Simulation summary

| compound | symmetry | system | functional | remark | result | lab value |
|---|---|---|---|---|---|---|
| Mo1 Re1 Te4 | - | ultrathin sheet, uniaxial Δa/a0 = +2.4%, with a the shortest lattice vector | PBEsol | - | length of lattice vector a 3.428 Å; unit cell dimension b 6.108 Å; mean distance to the closest neighbouring atom 2.679 Å; geometric thickness (center to center of the outermost atoms) 3.985 Å; smallest first-neighbour distance of molybdenum 2.721 Å; distance from molybdenum to the furthest atom in its first coordination sphere 2.972 Å | - |
| Pt1 Re1 S3 Se1 | P3m1 | - | r2SCAN+rVV10 | - | DOS within ~0.2 eV of EF 0.717 states/eV per atom; spin polarization around the Fermi energy 16.49 %; largest on-site spin moment 0.670 μB | - |
| Bi2CuO4 | I4/mmm | - | MACE-MPA-0 (machine-learned potential) | - | average volume per atom 14.2 Å³ per atom | Bi2CuO4 (P4/ncc): volume = 15.04 Å³/atom (diffraction) |
| Hf1 O8 Ti1 Zr2 | Cmmm | -3% equibiaxial strain in (001), other strain components zero | PBE | - | mean distance to the closest neighbouring atom 1.992 Å; smallest first-neighbour distance of zirconium 2.061 Å; distance from zirconium to the furthest atom in its first coordination sphere 2.076 Å | - |
| As8 Nb1 Ta1 W2 | Cm | (100) plane strained biaxially by -2% | PBEsol | - | average volume per atom 16.7 Å³ per atom | - |
| Al2 Ga1 N4 Sc1 | P4̄2m | (001) plane strained biaxially by +1.6% | PBEsol | - | strain energy 3.383 meV/atom; average in-plane normal stress (+ tensile, − compressive) 2.902 GPa | - |
| Ge4 Si3 Sn1 | Cm | (001) plane strained biaxially by -0.8% | GFN1-xTB (tight binding) | - | average volume per atom 23.9 Å³ per atom | - |
| Ge1 O2 | C2/c | (001) plane strained biaxially by +1.6% | PBE0@PBE | - | calculated bandgap energy 5.93 eV | unstrained Ge1 O2 (rutile, P42/mnm): band gap = 4.68 eV |
| Nb1 S4 V1 | - | ultrathin sheet | optB86b-vdW | - | calculated bandgap energy 0.00 eV | - |
| Ca1 In10 Rh2 Zr1 | Pmmm | -3.6% uniaxial deformation along [001] | PET-MAD-S 1.6 (machine-learned potential) | - | average volume per atom 21.9 Å³ per atom | - |
| O6 Pb2 Sn1 Zr1 | Amm2 | (100) plane strained biaxially by -2% | PBE0@PBE | - | calculated bandgap energy 4.61 eV | - |
| F6 Hf1 Li2 | P3̄1m | - | LDA | doubtful | directionally averaged hole effective mass (harmonic mean) 1.905 mₑ | - |
| Al6 As5 Sb1 | P3m1 | - | PET-OMat-S (machine-learned potential) | without LO-TO splitting | highest Γ-point phonon frequency 372 cm⁻¹ | - |
| 3C-AlN | - | (001) plane strained biaxially by +0.8% | r²SCAN | - | calculated bandgap energy 3.84 eV | unstrained AlN (zincblende, F-43m): band gap = 5.4 eV (0 K) |
| Ca2MnGe3 | Pnnm | - | PBE | - | E_f -0.42 eV per atom | - |
| Sn4Ge4Se7Te | Pm | +1% uniaxial strain along [100] | rVV10 | - | average volume per atom 27.8 Å³ per atom | - |
| Mg6 O12 Te1 W1 | R3̄ | - | r²SCAN | - | average volume per atom 10.9 Å³ per atom | - |
| zinc-blende HgTe | - | sheared by +3% between the [110] and [001] axes | PBEsol | - | mean distance to the closest neighbouring atom 2.814 Å; smallest first-neighbour distance of tellurium 2.814 Å; distance from tellurium to the furthest atom in its first coordination sphere 2.824 Å | - |
| M'-YTaO₄ | - | P2/c before relaxation | WC | doubtful: it includes the strain energy of another functional's geometry | E_f -3.34 eV per atom | formation enthalpy = -2067 kJ/mol (M' monoclinic, powder, 298 K, oxide melt solution calorimetry with literature oxide enthalpies) |
| Mo2AgTe4 | Fd-3m | on the lattice of Cr2AgTe4 | PBEsol | - | mean distance to the closest neighbouring atom 2.644 Å; average Mo-site bond length (6 nearest neighbors) 2.724 Å | - |
| ScGa3Al2N6 | P3m1 | at 8 GPa | HSE03 | - | calculated bandgap energy 3.74 eV | - |
| O3 Rb2 Te1 | C2/m | (010) plane strained biaxially by -2% | PBEsol | - | average volume per atom 22.5 Å³ per atom | unstrained O3 Rb2 Te1 (C2/m): volume = 22.73 Å³/atom (diffraction) |
| Ge1 N8 Si2 Sn3 | Pm | - | PBE | - | length of lattice vector a 8.334 Å; unit cell dimension b 3.207 Å; unit cell dimension c 8.391 Å; mass density 5.053 g cm⁻³; mean distance to the closest neighbouring atom 1.853 Å; lattice angle β of the conventional cell 119.0 deg | - |
| Ag3 Co1 In2 O6 | C2/m | - | PBEsol | - | calculated minimum direct band gap 0.569 eV | - |